SrZn₂F₆ (space group C2/m, monoclinic)
functional: DD-RSH-CAM
calculated band gap: 11.64 eV

H₅NBr₂ (space group Imm2, orthorhombic)
functional: HSE06+D3
calculated band gap: 5.68 eV

SrAu₂InSn (space group Imm2, orthorhombic)
functional: HSE06
calculated band gap: 0.00 eV

TaTiN₂ (space group P321, trigonal), using the TaMoN₂ cell parameters
functional: HSEsol+SOC
calculated band gap: 0.00 eV

InZn (space group I4₁/amd, tetragonal), using the InSn cell parameters
functional: HSE06
calculated band gap: 0.00 eV

SnPdTe3S (space group Cm)
functional: HSE06+D3(BJ)
remark: doubtful
calculated band gap: 0.00 eV

InSb₂O₄Br (space group P4/mmm, tetragonal)
functional: HSE06
calculated band gap: 1.85 eV

Rb₂ScCl₅ (space group P4/mmm, tetragonal)
functional: N12-SX
calculated band gap: 4.90 eV

TiRhAl (space group P63/mmc)
functional: HISS
calculated band gap: 0.00 eV

FeTaO₄ (space group F222, orthorhombic)
functional: HSE06
calculated band gap: 3.55 eV

MgHg2Zn4O7 (space group R3m)
functional: HSE06
calculated band gap: 0.65 eV

ordered CdS₀.₂₅Te₀.₇₅ (space group Cm, monoclinic)
functional: sX-LDA
calculated band gap: 0.89 eV

Ba₄Sn₃O₁₀ (space group I4/mmm, tetragonal)
functional: SOGGA
calculated band gap: 1.58 eV

InGaN2 (space group P-4m2)
functional: PBE0
calculated band gap: 2.02 eV
measured: In0.5Ga0.5N (alloy, wurtzite, P63mc): band gap = 1.75 eV (film, 295 K, optical absorption)

SiTe₂F₅ (space group C2/m, monoclinic)
functional: HSE06+D3(BJ)
calculated band gap: 0.00 eV

Ti₆Ga₂C (space group P4/mmm, tetragonal), +2% strain along [001], no Poisson relaxation
functional: HSE06
calculated band gap: 0.00 eV

CaCoRuGe₂ (space group I-4m2, tetragonal)
functional: PBEsol+DMFT
calculated band gap: 0.00 eV

Pb2Ge3 (space group R3m), on the lattice of Sn2Ge3
functional: HSE12
calculated band gap: 0.00 eV

BaAgZn2 (space group R-3m)
functional: HISS+SOC
calculated band gap: 0.00 eV

SnHfO₃ (space group R3m, rhombohedral)
functional: BLYP
calculated band gap: 2.86 eV

Y₄CNS₂ (space group P2/m, monoclinic)
functional: rVV10
calculated band gap: 0.00 eV

Cu₂SiSe₂Te (space group Imm2, orthorhombic)
functional: HSE06
calculated band gap: 0.95 eV

Mg6SnO8 (space group Fm-3m)
functional: HSE06
calculated band gap: 5.57 eV

Ba2CuO2F (space group R-3m)
functional: HSE06
calculated band gap: 3.85 eV

MgZnS2 (space group P-4m2), +1% biaxial strain in the (001) plane
functional: HSE06
calculated band gap: 3.63 eV

BaPtTe (space group P6₃/mmc, hexagonal)
functional: HSE06
calculated band gap: 0.00 eV

AlCl3 (space group R-3), at 4.5 GPa
functional: r2SCAN+D3(BJ)
calculated band gap: 5.87 eV

NaPbCl₃ (space group Pm, monoclinic)
functional: HSE06
calculated band gap: 4.44 eV

Sn2Ge2Se2STe (space group Pm)
functional: DSH+SOC
calculated band gap: 0.62 eV

Ta₄Ni₅Ir₃ (space group C2/m, monoclinic)
functional: HSEsol
calculated band gap: 0.00 eV

CaLaIrNi (space group Amm2)
functional: PBEsol
calculated band gap: 0.00 eV

Lu₂PdAg (space group P4/mmm, tetragonal), using the Y₂PdAg cell parameters
functional: HSE06
calculated band gap: 0.00 eV